1. O14 P4 Ti1 V1 (P1, #1), +2% isotropic strain within the (001) plane: PBE largest spin moment on one atom 0.790 μB, energy relative to the unstrained cell 3.260 meV/atom, mean in-plane stress, positive in tension 2.169 GPa
2. O2 Pb1 S1 Ti1 (Amm2, #38), external pressure of 12 GPa: HSE03 calculated smallest direct gap 1.337 eV
3. fluorite-type SiO2 (Fm-3m): r2SCAN volume 8 Å³ per atom; vs measured: SiO2 (P3221): volume 12.55 Å³/atom (diffraction)
4. Co3 Fe4 Ni1 (Cmmm, #65): r2SCAN magnetic moment 2.3 μB per atom
5. Ag1 Br4 Sc1 (P2/m, #10): r2SCAN+rVV10 calculated band gap 1.7 eV
6. zinc-blende Si0.5Ge0.5: PBEsol (remark: without LO-TO splitting) highest zone-center phonon 407 cm⁻¹; vs measured: Si0.5Ge0.5 (diamond-type random alloy, Fd-3m): highest zone-centre phonon 490 cm⁻¹ (film, 300 K, Raman scattering)
7. ordered Ge0.25Sn0.75O (P4mm, #99): LDA hole mass (harmonic mean over directions) 1.785 m_e
8. Cu2 Ni1 (Fm-3m, #225): r2SCAN+rVV10 formation energy 0.5 eV per atom
9. ordered Na0.5Li0.5NbO3 (R3, #146), +3.6% isotropic strain within the (0001) plane: PBEsol strain normal to the (0001) plane -1.690 %
10. B2 Cr3 Ge1 (P63/mmc, #194): PBE lattice constant a 2.962 Å, lattice constant c 16.84 Å
11. Ge2 O8 Si1 Zr1 (Cmm2, #35): optB86b-vdW (remark: doubtful: it includes the strain energy of another functional's geometry) formation energy -2.4 eV per atom
12. ordered Cd0.5Hg0.5Br2, two-dimensional structure: GLLB-SC (remark: doubtful) hole mass (harmonic mean over directions) 1.111 m_e
13. Mn4 O9 Sb2 (Pbam, #55): PBE+U lattice constant a 7.993 Å, lattice constant b 8.448 Å, lattice constant c 6.188 Å
14. Ca1 Hf1 O6 Pb1 Ti1 (I-4, #82), +2% isotropic strain within the (110) plane: LDA energy relative to the unstrained cell 10.55 meV/atom, mean in-plane stress, positive in tension 6.682 GPa
15. As3 Ga2 In1 (I-4m2, #119), -1.6% isotropic strain within the (001) plane: PBEsol energy relative to the unstrained cell 4.074 meV/atom, mean in-plane stress, positive in tension -1.639 GPa
16. Bi2 Cl2 O1 S1 (P-4m2, #115), fixed Bi2OSBr2 cell: HSE03 calculated smallest direct gap 2.357 eV